compound, symmetry, case, theory, remark, result, experimental value
Ga4 Hf1 Sc3 Ta4, "I4mm, tetragonal", -, r2SCAN meta-GGA, -, min. optical phonon freq. at Γ (imag. as negative) 58.18 cm-1, -
Al2 C2 Hf3 Zr1, "P3m1, trigonal", -, r2SCAN meta-GGA, -, mass density 8.732 g/cm^3; average nearest-neighbor distance ⟨d_NN⟩ 2.451 Å; a-axis length 3.278 Å; cell length c 14.40 Å; Hf-site bond length averaged over the 3 nearest neighbours 2.262 Å, -
Cu2 Ge1 S2 Se1, "Imm2, orthorhombic", +1% (001) biaxial strain, DFT (PBEsol), -, N(E) within ~0.2 eV of E_F 0.071 states/eV per atom; E_strained − E_unstrained 1.109 meV per atom; ⟨σ_∥⟩ (tension positive) 0.927 GPa, -
Ga1 In3 S2 Se2, "R3m, rhombohedral", -1% (0001) biaxial strain, PET-OMat-S+D3(BJ) (machine-learned potential), -, E_strained − E_unstrained 1.399 meV per atom; ⟨σ_∥⟩ (tension positive) -0.902 GPa, -
Ag1 Nb2 Ta1 W4, "C2/m, monoclinic", -, DFT (PBEsol), -, K_0 246 GPa, -
C1 Si3, "Imm2, orthorhombic", -, PET-OMat-S (machine-learned potential), -, cell volume per atom 15.2 A^3/atom, -
LaCuOS, P4/nmm, -, MACE-MPA-0 (machine-learned potential), -, cell volume per atom 17.1 A^3/atom, volume = 17.00 Å³/atom (diffraction)
Cd5 Se1 Te4, "Imm2, orthorhombic", -, DFT (PBEsol), -, enthalpy of formation -0.41 eV atom⁻¹, -
MgZnPt2O6, R3, -, WC, -, calculated band gap E_g 1.11 eV, -
Pd3Cu, P4/mmm, -, HISS, -, N(E) within ~0.4 eV of E_F 0.580 states/eV per atom; maximum phonon frequency at Γ (simulation cell) 226.8 cm-1, -
Cs1 Mg1 P1, "P4/nmm, tetragonal", -, DFT (PBEsol), without LO-TO splitting, highest Γ-point phonon frequency 329 cm-1, -
Al1 F5 Mn1, "Immm, orthorhombic", "(100) in-plane biaxial strain of +2.4%, no out-of-plane cell relaxation", r2SCAN+rVV10, -, magnetization M 0.71 μ_B/atom, -
InGa2Al2Sb5, R3m, -, optB88-vdW, doubtful: the gap is so narrow that the bands may be crossed or inverted, calculated band gap E_g 0.02 eV, -
Ag1 Sn1 Zr1, "F-43m, cubic", -, HSE06 hybrid DFT, -, calculated band gap E_g 0.00 eV, -
AuInGe, F-43m, -, LAK, -, calculated band gap E_g 0.00 eV, -
Cu2 Hf1 Zr1, "P4mm, tetragonal", -, DFT (PBEsol), -, enthalpy of formation -0.15 eV atom⁻¹, -